DFT results

Li3ScBi2 [C2/m] by PBEsol => theoretical VBM–CBM gap 0.00 eV
triclinic Ga6In3AlP10 [No. 1] by HSE06 => theoretical VBM–CBM gap 2.20 eV
monoclinic Al2Si2O7(010) slab [No. 14], 14.0 Å film by PBEsol => theoretical VBM–CBM gap 4.20 eV
hexagonal AlCrTiC(11-20) slab [No. 187], 4.4 Å film by r2SCAN+rVV10 => theoretical VBM–CBM gap 0.00 eV
rhombohedral Zr3N2 [No. 167] by optB88-vdW => theoretical VBM–CBM gap 0.00 eV
monoclinic Zn3Mg3S5Se(010) slab [No. 8], 5.9 Å film by HSE06 => theoretical VBM–CBM gap 3.65 eV
Zr2PtPdGa2 [Amm2] by HSE06 => theoretical VBM–CBM gap 0.00 eV
tetragonal AlNaH4(101) slab [No. 88], 9.0 Å film by HSE06 => theoretical VBM–CBM gap 5.50 eV
tetragonal Mn5MoV4 [No. 123] by HISS => theoretical VBM–CBM gap 0.00 eV
eta-Ni3Ti(0001) slab [No. 194], 10.3 Å film by LDA => theoretical VBM–CBM gap 0.00 eV
orthorhombic AlInBP3(010) slab [No. 44], 9.2 Å film by LDA => theoretical VBM–CBM gap 0.00 eV
tetragonal Ir2ZrCa(110) slab [No. 123], 11.4 Å film by HSE03 => theoretical VBM–CBM gap 0.00 eV
tetragonal Cu4NiPt4 [No. 139] by r2SCAN => theoretical VBM–CBM gap 0.00 eV
tetragonal Al3Co2Fe(101) slab [No. 123], 8.0 Å film by r2SCAN (remark: doubtful) => theoretical VBM–CBM gap 0.00 eV
tetragonal Ir3Zr2Mg(110) slab [No. 123], 9.3 Å film by PBEsol => theoretical VBM–CBM gap 0.00 eV
BaTb2PdO5 [P4/mbm] by HSE06 => theoretical VBM–CBM gap 3.98 eV
Cd2HgS2Te [Imm2], (010) surface, 12.9 Å film by r2SCAN => theoretical VBM–CBM gap 0.93 eV
monoclinic Sn3O4 [No. 14] by HSEsol => theoretical VBM–CBM gap 2.50 eV [expt.: Sn3O4 (P21/c): band gap 2.46 eV (powder, nanostructure, UV-vis diffuse reflectance)]
monoclinic Ni2TaS3 [No. 11], 2D slab, 2 layers by r2SCAN+D3(BJ) => theoretical VBM–CBM gap 0.00 eV
monoclinic Cr3RbCs2Se6 [No. 8] by HSE06 => theoretical VBM–CBM gap 1.70 eV
MgCd2S2Se [Cm] by HSE06 => theoretical VBM–CBM gap 2.59 eV
hexagonal Co2Sc(10-10) slab [No. 194], 8.2 Å film by HSE06 => theoretical VBM–CBM gap 0.00 eV [expt.: bulk Co2Sc (MgCu2 type, Fd-3m): band gap 0 eV (a metal, no gap)]
ZrNi2Sn [P63/mmc] by LDA => theoretical VBM–CBM gap 0.00 eV [expt.: ZrNi2Sn (Heusler, Fm-3m): band gap 0 eV (a metal, no gap)]
monoclinic MoNbS3Se [No. 6] by HSE03 => theoretical VBM–CBM gap 0.00 eV